First-principles data

crystal	space group	system	method	remark	computed band gap [eV]	experiment
Ag2Au5	R-3m	-1.5% equibiaxial strain in (0001)	r2SCAN+rVV10	-	0.0	-
InNbP2Br2	P2/m	-	PBE+D3(BJ)	-	0.0	-
Ta3Zr2C5	R-3m	-3.6% equibiaxial strain in (0001)	DFT-PBEsol	-	0.0	-
Mg2CdZnTe4	Pm	-	HSE06@PBE	-	2.1	-
Mg2H2GeO5	Imm2	strained +4.5% in shear between [010] and [001]	PBE0@PBE	doubtful: the cell may not be fully relaxed	6.3	-
AlIn2P2As	P3m1	-	DFT-PBEsol	-	0.6	-
Sc2Ge2Se5	P-3m1	-	DFT-HSE06	-	1.2	-
HfZr3O8	P-42m	-	GW (G0W0 from PBE)	-	5.7	-
Tl	P6_3/mmc	-	LAK	-	0.0	band gap = 0 eV (a metal, no gap)
TiHfS6	-	atomically thin sheet	DFT-HSE06	-	1.5	-
NiO	P42/mmc	on the lattice of PdO	revPBE	-	0.0	unstrained NiO (rocksalt (cubic), Fm-3m): band gap = 4.3 eV
NbAlO4	P-4m2	-	PBEsol0	-	4.3	-
Ti2SnSrSe6	P4/mmm	at 1.5 GPa	DFT-PBE	-	0.0	-
MnS	I-4m2	-0.75% biaxial strain in the (001) plane	DFT-PBEsol	-	1.0	-
MoTa2C3	C2/m	[001] axis strained uniaxially by -0.75%	DFT-r2SCAN	-	0.0	-
Al2O3	R3m	-1.5% uniaxial strain along [11-20]	DFT-PBE	-	4.1	unstrained Al2O3 (phase not stated): band gap = 8.7 eV
ZnGeSe2	-	atomically thin sheet	DFT-PBEsol	-	0.7	-
GeSn5N8	Pm	-	HSE06@PBE	-	1.2	-
Cu2WS2Se2	Fmm2	at 6 GPa	GW (G0W0 from PBEsol)	-	0.8	-
SiGe	Ama2	[100] axis strained uniaxially by -1.6%	PBE0	-	1.5	Si0.5Ge0.5 (alloy, amorphous): optical gap = 1.43 eV (film, hydrogenated a-Si,Ge:H, about 50 at.% Ge, magnetron sputtered, Tauc plot)
Pb3SeTe2	P3m1	-	DFT-PBEsol	-	0.3	-
CuK5Se3	P-62m	-1.5% equibiaxial strain in (0001)	DFT-PBEsol	-	0.6	-
berlinite-type GaPO4	-	-	r2SCANh	-	6.0	band gap = 7.1 eV
AuGaO2	P4mm	-	HSEsol	-	0.0	-